{"formula": "TiTa2Si2C5", "sg": "P3m1", "xc": "r2SCAN+SOC", "cell volume per atom [Å³ per atom]": 12.4}
{"formula": "ScZrTe", "sg": "P4/nmm", "xc": "MACE-MPA-0 (machine-learned potential)", "ΔE_f [eV/atom]": -0.74}
{"formula": "NbW4Mo", "sg": "P3m1", "xc": "PET-OMat-S (machine-learned potential)", "VRH shear modulus G [GPa]": 113.5, "VRH-averaged elastic modulus E [GPa]": 298.4, "C11 [GPa]": 412.7, "C12 [GPa]": 188.1, "C13 [GPa]": 201.7, "C33 [GPa]": 399.4}
{"formula": "In2TeSe", "sg": "P1", "xc": "r²SCAN", "computed electronic band gap [eV]": 0.87}
{"formula": "NaCeSe2", "sg": "R-3m", "xc": "PBEsol", "cell volume per atom [Å³ per atom]": 26.6}
{"formula": "Mg3Sb2O8", "sg": "R-3m", "xc": "BLYP", "computed smallest direct gap [eV]": 1.582}
{"formula": "dicalcium silicate (Ca2SiO4)", "sg": "Pbam", "xc": "PBEsol", "remark": "doubtful: two programs disagree under PBEsol", "frequency of the lowest Γ-point optical mode (negative values denote imaginary frequencies) [cm^-1]": -153.4}
{"formula": "SO2Cl2", "sg": "Fdd2", "case": "at 2 GPa", "xc": "rVV10", "frequency of the lowest Γ-point optical mode (negative values denote imaginary frequencies) [cm^-1]": -43.46}
{"formula": "K2MgH3F", "sg": "Immm", "case": "under biaxial strain of -1% in the (001) plane", "xc": "r2SCAN+D3(BJ)", "strain energy per atom [meV atom⁻¹]": 0.769, "mean in-plane stress (negative in compression) [GPa]": -0.830}
{"formula": "CdZn5S4Se2", "sg": "P3m1", "xc": "r²SCAN", "cell volume per atom [Å³ per atom]": 21.5}
{"formula": "GeSi2", "sg": "P-3m1", "case": "under biaxial strain of +1.5% in the (0001) plane", "xc": "LDA", "computed electronic band gap [eV]": 0.40}
{"formula": "Au5InAl4", "sg": "P4/mmm", "xc": "r²SCAN", "cell volume per atom [Å³ per atom]": 17.2}
{"formula": "BaAgZn2Ga", "sg": "Imm2", "xc": "HSE06", "frequency of the lowest Γ-point optical mode (negative values denote imaginary frequencies) [cm^-1]": 37.85}
{"formula": "InGa3N4", "sg": "R3m", "xc": "GW (G₀W₀@r2SCAN)", "computed smallest direct gap [eV]": 1.654, "observed": "InGa3N4 (alloy, P63mc): band gap = 2.55 eV (film, 105 nm, 295 K, optical transmission)"}
{"formula": "Cs2NaInH6", "sg": "Fm-3m", "case": "at 1.5 gigapascals", "xc": "evGW@r2SCAN", "computed smallest direct gap [eV]": 4.276}
{"formula": "TiNi5", "sg": "Cmmm", "xc": "PBEsol", "B_0 [GPa]": 220}
{"formula": "Al4SeS3", "sg": "Cm", "xc": "HSE06+D3(BJ)", "remark": "doubtful", "electron effective mass [m0]": 0.42}
{"formula": "zinc sulfide (ZnS)", "sg": "P3m1", "case": "under biaxial strain of -0.5% in the (10-10) plane", "xc": "HSE06", "cell parameter along the c axis [angstrom]": 24.96, "density [g/cm³]": 4.075, "avg. NN distance r_NN [angstrom]": 2.344, "shortest S–neighbor distance in the first coordination shell [angstrom]": 2.343, "longest S–X distance (X = first-shell neighbor) [angstrom]": 2.348, "perpendicular strain ε_⊥ along the (10-10) normal [%]": 0.405, "observed": "unstrained ZnS (phase not stated): density = 4100 kg/m³ (Ag-activated scintillator)"}
{"formula": "Ta2Pb", "sg": "I4/mmm", "case": "under biaxial strain of -2.4% in the (110) plane", "xc": "TM", "cell volume per atom [Å³ per atom]": 18.9}
{"formula": "Ga5N3As2", "sg": "R3m", "xc": "CHGNet 0.3.0 (machine-learned potential)", "remark": "doubtful: it relaxed to a cell whose proportions differ from the given one's by over 8%; without LO-TO splitting", "top zone-centre optical mode [cm^-1]": 514}
{"formula": "Rh2CdHg3", "sg": "Cmmm", "xc": "HSE06", "remark": "without LO-TO splitting", "top zone-centre optical mode [cm^-1]": 162}
{"formula": "CoNi2In3", "sg": "P4/mmm", "xc": "PET-OMat-S (machine-learned potential)", "VRH shear modulus G [GPa]": 37.54, "VRH-averaged elastic modulus E [GPa]": 101.5, "C11 [GPa]": 138.5, "C12 [GPa]": 97.80, "C13 [GPa]": 104.2, "C33 [GPa]": 138.0}
{"formula": "MgAuAs", "sg": "P6_3mc", "xc": "PBEsol", "remark": "without LO-TO splitting", "top zone-centre optical mode [cm^-1]": 217}
{"formula": "BaYF5", "sg": "P4/mmm", "xc": "r2SCAN+D3(BJ)", "ε_s": 11.5}